Calculated properties

According to MACE-MPA-0 (machine-learned potential), monoclinic Hf<sub>4</sub>Zr<sub>2</sub>CN<sub>5</sub> in Cm has a G<sub>Hill</sub> of 151.0 GPa, a Hill Young's modulus E<sub>H</sub> of 381.4 GPa, a ν (Hill average) of 0.263, a polycrystalline longitudinal sound velocity of 6.431 km/s, a S-wave velocity of the polycrystalline material of 3.649 km/s and a Θ<sub>D</sub> (elastic) of 528.5 K.

According to optB88-vdW, Y6ScInN8 in P2/m (+1% biaxial strain in the (001) plane, other dimensions held) has a calculated electronic band gap of 0.5 eV.

At the MS2 level, tetragonal Tc<sub>2</sub>Al intermetallic in I4/mmm shows a DOS near E<sub>F</sub> (about ±0.2 eV) of 0.566 states/eV per atom and a Fermi-surface average of v<sub>F</sub> of 4.173 10⁵ m/s.

According to PBEsol, rhombohedral Cd<sub>2</sub>SnGeO<sub>6</sub> in R3 (remark: without LO-TO splitting) has a highest Γ-point phonon frequency of 704 cm-1.

At the r²SCAN level, monoclinic ordered NiGe<sub>0.125</sub>Si<sub>0.875</sub> in Pm (+3% biaxial strain in the (100) plane) shows an a of 5.013 Å, a b lattice parameter of 3.428 Å, a c of 11.55 Å, a theoretical density of 6.180 g/cm^3, an avg. NN distance r<sub>NN</sub> of 2.286 Å and a shortest Ni–neighbor distance in the first coordination shell of 2.272 Å.

At the PBEsol level, orthorhombic sodium cadmium antimonide (NaCdSb) in Pnma (+1.6% biaxial strain in the (001) plane) (remark: without LO-TO splitting) shows a highest Γ-point phonon frequency of 153 cm-1.

According to PBEsol, AuPt in P4/mmm has a volume per atom of 16 Å³/atom.

At the PBE level, rhombohedral bismuth telluride (BiTe) in R-3m (-0.5% biaxial strain in the (0001) plane) shows a volume per atom of 34 Å³/atom. Experiment gives unstrained BiTe (P-3m1) a volume of 33.89 Å³/atom (diffraction).

At the r²SCAN level, tetragonal lead hafnium tin oxide (Pb<sub>3</sub>Hf<sub>2</sub>SnO<sub>9</sub>) in P4/mmm (at 3 GPa) shows a calculated electronic band gap of 3.0 eV.

According to PBE, orthorhombic CaEuAl<sub>8</sub> intermetallic in Cmmm (on the lattice of SrEuAl8) has a largest on-site spin moment of 6.551 Bohr magnetons.

At the PBE level, Ta2NbAsO10 in Pm (at 15 GPa) shows a calculated smallest direct gap of 0.983 eV.

According to PBE, rhombohedral La<sub>2</sub>NP in R-3m (+0.5% biaxial strain in the (0001) plane) (remark: without LO-TO splitting) has a highest Γ-point phonon frequency of 343 cm-1.